Simulation summary

PET-MAD-S 1.6 (machine-learned potential) run on antifluorite K2PtCl6 [Fm-3m] finished: mean atomic volume = 26.2 Å³/atom; vs observed: volume 25.24 Å³/atom (120 K, diffraction)
LDA run on 3C-carborundum [F-43m, No. 216] finished: mean atomic volume = 10.2 Å³/atom; vs observed: volume 10.35 Å³/atom (diffraction)
PBEsol+D3 run on NaCl-type potassium hydride finished: mean atomic volume = 21.6 Å³/atom; vs observed: volume 23.15 Å³/atom (diffraction)
PET-OMAD-S (machine-learned potential) run on rhombohedral germanium(II) telluride finished: mean atomic volume = 26.1 Å³/atom; vs observed: GeTe (Fm-3m): volume 27.16 Å³/atom (diffraction)
PBEsol run on C2HfSn [P-4m2, No. 115] finished: mean atomic volume = 15.9 Å³/atom
PET-OMAD-S (machine-learned potential) run on Rb3AgBr4 [Pm-3m] finished: mean atomic volume = 35.3 Å³/atom
PBE run on chalcopyrite silver gallium ditelluride finished: mean atomic volume = 31.6 Å³/atom; vs observed: volume 29.51 Å³/atom (diffraction)
PBEsol run on magnesium telluride [F-43m, No. 216] finished: mean atomic volume = 33.4 Å³/atom; vs observed: MgTe (P63mc): volume 33.00 Å³/atom (diffraction)
rev-vdW-DF2 run on AgLaSb2 [P4/nmm, No. 129] finished: mean atomic volume = 27.2 Å³/atom
MACE-MPA-0 (machine-learned potential) run on sphalerite-type cadmium(II) selenide, -2.4% uniaxial strain along [001] finished: mean atomic volume = 30.2 Å³/atom; vs observed: unstrained CdSe (P63mc): volume 28.05 Å³/atom (diffraction)
PET-OMat-S (machine-learned potential) run on MoNTa [R3m, No. 160] finished: mean atomic volume = 12.8 Å³/atom; vs observed: MoNTa (P4/nmm): volume 12.34 Å³/atom (diffraction)
PET-OMat-S (machine-learned potential) run on defect chalcopyrite cadmium aluminum selenide [I-4, No. 82] finished: mean atomic volume = 26.8 Å³/atom; vs observed: volume 25.20 Å³/atom (diffraction)
PBE run on hexagonal close-packed elemental ruthenium finished: mean atomic volume = 13.8 Å³/atom; vs observed: volume 13.57 Å³/atom (diffraction)
PET-OMat-S (machine-learned potential) run on rhombohedral tetraaluminium tricarbide [R-3m, No. 166], +2.25% uniaxial strain along [0001] finished: mean atomic volume = 11.9 Å³/atom; vs observed: unstrained Al4C3 (R-3m): volume 11.42 Å³/atom (diffraction)
PBEsol run on CMo2N2Nb [I4mm, No. 107] finished: mean atomic volume = 10.6 Å³/atom
WC run on HfNiGe [F-43m], -1.2% biaxial strain in the (001) plane finished: mean atomic volume = 16.1 Å³/atom
SevenNet-0 (machine-learned potential) run on C2GeSi [R3m, No. 160] finished: mean atomic volume = 11.6 Å³/atom
PET-OMAD-S (machine-learned potential) run on Ni4Sn4Ti3Zr [P-43m, No. 215] finished: mean atomic volume = 17.3 Å³/atom
r²SCAN run on zinc-blende cadmium(II) telluride, +3.6% biaxial strain in the (001) plane finished: mean atomic volume = 35.9 Å³/atom; vs observed: unstrained CdTe (F-43m): volume 34.01 Å³/atom (diffraction)
MEAM (force field) run on fcc Ir [Fm-3m], at 10 GPa finished: mean atomic volume = 13.8 Å³/atom; vs observed: Ir (Fm-3m) at ambient pressure: volume 14.15 Å³/atom (diffraction)
PBE+D4 run on Br2KRb [P4/mmm, No. 123] finished: mean atomic volume = 39.4 Å³/atom
PBEsol run on antiperovskite OPbSr3 finished: mean atomic volume = 26.9 Å³/atom; vs observed: volume 27.32 Å³/atom (diffraction)
SCAN run on CSi3 [P3m1] finished: mean atomic volume = 14.7 Å³/atom
LDA run on N2TaW [P-6m2, No. 187] finished: mean atomic volume = 10.2 Å³/atom